First-principles data

formula, symmetry, case, observed, functional, remark, result
alpha-Ga2O3, R-3c, "(10-11) surface, 6.2 Å film", -, DFT-PBEsol, -, mean distance to the nearest neighbour 1.881 Å; distance between the film's outermost nuclei 4.458 Å; shortest distance between two atoms 1.845 Å
Pb2Ti2O5S, Amm2, -, -, SevenNet-0 (machine-learned potential), -, bulk modulus 62 GPa
ordered Si0.5Ge0.5O2, C222_1, "(110) surface, 15.0 Å film", -, DFT-PBEsol, -, ionization energy 8.31 eV
ordered Hf0.5Zr0.5N, Pmmn, "(100) surface, 9.4 Å film", -, DFT-PBE, -, computed band gap 0.00 eV
BaSr2Ti3O9, P-3m1, -, -, DFT (LDA), doubtful, hole mass (harmonic mean over directions) 1.103 m_e
ordered SnS1.5Se0.5, -, "neutral Se monovacancy (V_Se) in a sheet, 36-atom cell", -, HSE03, -, computed widest gap near the Fermi level 1.185 eV; computed gap between filled and empty levels 1.185 eV
α-diplatinum silicide, -, "Zn-on-Si substitution (Zn_Si), 1 in 8", -, DFT-PBE, doubtful: the cell's symmetry or starting geometry may have kept it from a lower structure, substitution energy 0.89 eV
ordered Hf0.8Zr0.2Se2, C2/m, "two-dimensional crystal, 2 layers", -, HSE06@PBE, -, computed smallest direct gap 1.823 eV
Th3Al2, P4/mbm, "neutral Th vacancy (6-fold site), 30-atom cell", -, DFT (r2SCAN), -, mean outward shift of the defect site's first shell of neighbours -0.369 Å; largest shift of a host atom 0.436 Å
HfSSe, P3m1, "two-dimensional crystal, 2 layers", -, PBE+D3(BJ), -, cleavage energy 0.43 J/m2
HfSn, -, "slab model of the (11-20) surface, about 8 Å thick", -, DFT-PBEsol, -, lattice constant a 5.232 Å; lattice constant b 5.527 Å; mean distance to the nearest neighbour 2.964 Å; height between the outermost atoms 6.504 Å
Ti2CN, P-1, "neutral C vacancy, 32-atom cell, from the pure elements", -, DFT-PBEsol, -, defect formation energy 0.69 eV
CoTi, Pm-3m, "(110) surface, 6.2 Å film", -, DFT (LDA), doubtful, work function 4.34 eV
Nb3Al8, C2/m, "(110) surface, 10.6 Å film", -, DFT-PBE, -, mean distance to the nearest neighbour 2.707 Å; distance between the film's outermost nuclei 10.13 Å; shortest distance between two atoms 2.677 Å
Zr3CN2, P-3m1, -, -, DFT-PBE, -, lattice constant a 3.274 Å; lattice constant c 8.005 Å
SnBiSbTe4, -, "neutral Sb monovacancy (V_Sb) in a sheet, 28-atom cell, from the pure elements", -, MACE-MPA-0 (machine-learned potential), -, defect formation energy 0.98 eV
L12 FeNi3, -, -, volume = 11.14 Å³/atom (diffraction), SevenNet-0 (machine-learned potential), -, volume 11.0 Å³/atom
AgAlO2, P63/mmc, "Hg substituting for Al, under +1% of biaxial strain in the (0001) plane, 12.5% Hg", -, DFT-PBE, -, net spin moment of the cell 0.991 μB; largest spin moment on one atom 0.191 μB
In3AlGa2S3Se3, Cm, "two-dimensional crystal, 2 layers", -, PBE+D3(BJ), -, cleavage energy 0.32 J/m2
ordered In0.5Ga0.5Se, Pm, "two-dimensional crystal, 2 layers", -, r2SCAN+D3(BJ)-ATM, -, computed smallest direct gap 1.644 eV
LaPtGe, I4_1md, "(110) surface, 4.5 Å film", -, r2SCAN+SOC, doubtful: it includes the strain energy of another functional's geometry, surface energy 1.10 J/m2
AlBAs2, R3m, -, -, DFT (LDA), -, volume 17.7 Å³/atom
WMo3S3Se5, P3m1, "Cl substituting for S (site 3 of 3), 1 in 9", -, PBE+D3(BJ), -, substitution energy 1.26 eV
bismuth telluride (Bi2Te3), R-3m, "two-dimensional crystal, 2 layers", Bi2Te3 (R-3m): ionisation energy = 5.3 eV (photoemission threshold), PBE+D3(BJ), -, ionization energy 4.98 eV